First-principles data

GGA-PBEsol run on HfZrCrN₃ (space group Imm2, orthorhombic), pressurized to 4 GPa (remark: doubtful) finished: volume = 11 Å³ per atom
GGA-PBEsol run on rutile TiO₂ finished: volume = 10 Å³ per atom [experimental value: volume 10.38 Å³/atom (diffraction)]
PET-OMat-S (machine-learned potential) run on MgCdTe2 (space group R3m), -1% biaxial strain in the (0001) plane finished: energy relative to the unstrained cell = 1.329 meV/atom, mean in-plane stress, positive in tension = -0.607 GPa
GGA-PBEsol run on In₁₀GaPb (space group C2, monoclinic) finished: density of states within about 0.4 eV of the Fermi level = 0.472 states/eV per atom
GGA-PBE run on ZrNbCl₆ (space group Fm3̄m, cubic) finished: density of states within about 0.2 eV of the Fermi level = 0.640 states/eV per atom, shear modulus (Hill average) = 25.71 GPa, Young's modulus (Hill average) = 66.95 GPa, elastic constant C11 = 138.9 GPa, elastic constant C12 = 15.11 GPa, elastic constant C44 = 12.92 GPa
GGA-PBE run on TaWMoN₃ (space group R3, rhombohedral), biaxially strained by +1.5% in the (0001) plane finished: strain normal to the (0001) plane = -0.867 %
DFT-LDA run on FeCoNi₂ (space group Pmm2, orthorhombic), uniaxial ε_[001] = +1%, ε_⊥ = 0 finished: density of states within about 0.2 eV of the Fermi level = 1.099 states/eV per atom, mean Fermi velocity = 2.504 10⁵ m/s, spin polarisation near the Fermi level = -66.39 %, largest spin moment on one atom = 2.589 μB, energy relative to the unstrained cell = 1.309 meV/atom, uniaxial stress, positive in tension = 4.201 GPa
LAK run on TiNbSi₄ (space group Pmma, orthorhombic), biaxially strained by -4.5% in the (001) plane finished: density of states within about 0.4 eV of the Fermi level = 0.324 states/eV per atom